Simulation summary

Task: estimate the r²SCAN+SOC result for orthorhombic LaTaO4 ((100) biaxial strain, ε = -1.5%).
Answer: E_strain 4.377 meV/atom and mean in-plane stress (negative in compression) -3.479 GPa

Task: estimate the r2SCAN result for NiZrF6 in Fm-3m.
Answer: cell volume per atom 16.0 Å³/atom

Q: What does vdW-DF2 give for TaWMoC3 in R3?
A: The electronic density of states near the Fermi level (within about 0.2 eV) is 0.516 states/eV per atom.

Q: What does HSE06 give for BaTl2S4 in Cccm?
A: The cell volume per atom is 29.4 Å³/atom.

Q: What does optB88-vdW give for RuPt in P4/mmm (+1.8% shear strain between [100] and [001])?
A: The softest optical mode frequency at q = 0 (negative if unstable) is 146.8 cm-1.

Task: estimate the HSE06 result for Bi2WO6 in Aea2 (at 6 GPa).
Answer: calculated band-gap energy 2.86 eV

Q: What does PBEsol give for BaWF6 in Fm-3m ([001] axis strained by +2%, remaining dimensions unchanged)?
A: The softest optical mode frequency at q = 0 (negative if unstable) is 35.89 cm-1.

Q: What does HSE12 give for ordered Sc0.2Ga0.4Al0.4N in R3m (under biaxial strain of +1% in the (0001) plane, other dimensions fixed)?
A: The calculated minimum direct band gap is 4.096 eV, the E_strain is 3.362 meV/atom and the mean in-plane stress (negative in compression) is 4.587 GPa.

Task: estimate the HSE06 result for IrPtCu in P4/nmm.
Answer: electronic density of states near the Fermi level (within about 0.2 eV) 0.415 states/eV per atom, Hill-averaged shear modulus GH 122.2 GPa, VRH-averaged elastic modulus E 312.9 GPa, elastic constant C11 461.4 GPa, elastic constant C12 134.1 GPa and elastic constant C13 177.5 GPa

Q: What does r2SCAN give for Cd3Se2Te in P3m1?
A: The softest optical mode frequency at q = 0 (negative if unstable) is 27.46 cm-1.

Task: estimate the r2SCAN result for delafossite InCuO2 in R-3m.
Answer: cell volume per atom 13.8 Å³/atom
As measured, it has a volume of 13.60 Å³/atom (diffraction).

Task: estimate the r2SCAN result for MgCdZnO3 in P3m1 (+1.5% uniaxial strain parallel to [1-100]).
Answer: E_strain 0.858 meV/atom and σ_uniaxial (tensile > 0) 1.431 GPa

Q: What does PBEsol give for Ce2Rh in R-3m?
A: The softest optical mode frequency at q = 0 (negative if unstable) is 51.24 cm-1.

Task: estimate the HSE06 result for MoPt3Zn2 in P4/mmm.
Answer: softest optical mode frequency at q = 0 (negative if unstable) 53.40 cm-1

Q: What does DD-r²SCANH give for ZnNi2V2O8 in Cmce?
A: The max. atomic spin moment ms is 1.741 μB.

Q: What does PBEsol give for Cr5Pt in Cmmm (remark: doubtful)?
A: The electronic density of states near the Fermi level (within about 0.2 eV) is 0.713 states/eV per atom, the spin polarisation near the Fermi level is 30.65 %, the Hill-averaged shear modulus GH is 102.1 GPa, the VRH-averaged elastic modulus E is 262.6 GPa, the max. atomic spin moment ms is 1.906 μB and the ν (Hill average) is 0.286.